Simulation summary

Calculations on GaCuSi$_{2}$O$_{6}$ (No. 146) with PET-OMat-S (machine-learned potential) yield a V/N of 9.3 Å^3/atom.
Calculations on In2Ga3P4As (Cm) (+2% uniaxial strain along [100]) with GGA-PBEsol yield a V/N of 22.8 Å^3/atom.
With TM, we obtain for Fe$_{2}$MnTa$_{3}$ (No. 123) a V/N of 14.1 Å^3/atom.
Calculations on Cd3In2Al (Cmmm) with PET-MAD-S 1.6 (machine-learned potential) yield a V/N of 23.0 Å^3/atom.
With r²SCAN, we obtain for Cr$_{5}$Ge$_{3}$ (No. 140) a V/N of 12.4 Å^3/atom.
Calculations on Ca$_{2}$GeS$_{4}$ (No. 11) (-1.2% axial strain in the [001] direction) with GGA-PBEsol yield a V/N of 22.1 Å^3/atom.
With r2SCAN+rVV10, we obtain for Au$_{3}$Mg$_{2}$Ba (No. 123) a V/N of 21.2 Å^3/atom.
With r²SCAN, we obtain for NbRu$_{2}$VN$_{4}$ (No. 156) a V/N of 10.0 Å^3/atom.
With MACE-MPA-0 (machine-learned potential), we obtain for NbMo6 (R-3m) (+2.4% biaxial strain in the (0001) plane) a V/N of 16.3 Å^3/atom.
With MACE-MPA-0 (machine-learned potential), we obtain for TaZr$_{3}$C$_{2}$ (No. 164) a V/N of 16.2 Å^3/atom.
With GGA-PBEsol, we obtain for CdMgLi$_{2}$P$_{2}$ (No. 115) a V/N of 18.0 Å^3/atom.
With MS-PBEl, we obtain for AlZnMg$_{2}$ (No. 194) a V/N of 19.6 Å^3/atom.
Calculations on PdSiS (Pca21) with GGA-PBEsol yield a V/N of 16.0 Å^3/atom.
With HSE06+D3, we obtain for hcp argon a V/N of 42.9 Å^3/atom.
Calculations on Mn$_{4}$Ti$_{6}$ZrHf (No. 139) with GGA-PBEsol yield a V/N of 14.8 Å^3/atom.
Calculations on In$_{2}$CuAuO$_{2}$Se$_{2}$ (No. 115) with TM yield a V/N of 16.6 Å^3/atom.
Calculations on Rh$_{7}$Au (No. 225) (+1.2% axial strain in the [110] direction) with SevenNet-0 (machine-learned potential) yield a V/N of 14.7 Å^3/atom.
Calculations on NbTiSc$_{2}$Ge$_{2}$ (No. 115) ((001) plane strained biaxially by -1.5%) with GGA-PBEsol yield a V/N of 17.8 Å^3/atom.
With PET-OMat-S+D3(BJ) (machine-learned potential), we obtain for GaIn$_{3}$N$_{4}$ (No. 121) a V/N of 14.6 Å^3/atom.
In the lab, GaSe (P-6m2) shows a volume of 24.14 Å³/atom (diffraction). With LDA, we obtain for GaSe (gallium monoselenide) (No. 194) a V/N of 23.7 Å^3/atom.
With GGA-PBEsol, we obtain for GaAgNaBO$_{4}$ (No. 82) a V/N of 10.9 Å^3/atom.
Calculations on Bi$_{2}$In (No. 191) (+0.8% axial strain in the [1$\bar{1}$00] direction) with GGA-PBEsol yield a V/N of 29.9 Å^3/atom.
Calculations on Y2CN2O2 (P-3m1) with SevenNet-l3i5 (machine-learned potential) yield a V/N of 14.3 Å^3/atom.
With r²SCAN, we obtain for anti-CdI2-type CW$_{2}$ a V/N of 12.5 Å^3/atom.